Simulation summary

cubic BaZrO3 in Pm-3m by HSE06 → volume per atom 14.8 Å^3/atom; vs experiment: volume = 14.73 Å³/atom (diffraction)
SrCd2Sb2 in P-3m1, no. 164 by PBEsol → volume per atom 29.6 Å^3/atom; vs experiment: volume = 30.04 Å³/atom (diffraction)
antimony sulfide bromide (SbSBr) in Pnma, no. 62 by HSE06 → volume per atom 29.1 Å^3/atom; vs experiment: volume = 26.75 Å³/atom (diffraction)
delafossite copper indium oxide by optB86b-vdW → volume per atom 13.9 Å^3/atom; vs experiment: volume = 13.60 Å³/atom (diffraction)
Ruddlesden-Popper distrontium titanate in I4/mmm, no. 139 by r2SCAN0 → volume per atom 13.4 Å^3/atom; vs experiment: volume = 13.58 Å³/atom (diffraction)
Ba3NiSb2O9 in P63mc, no. 186 by HSEsol → volume per atom 13.5 Å^3/atom; vs experiment: volume = 14.15 Å³/atom (diffraction)
layered perovskite strontium pyroniobate in Cmc21, no. 36 by B3LYP → volume per atom 14.3 Å^3/atom; vs experiment: volume = 13.58 Å³/atom (diffraction)
C15 TaV2 by MS2 → volume per atom 14.7 Å^3/atom; vs experiment: volume = 15.29 Å³/atom (diffraction)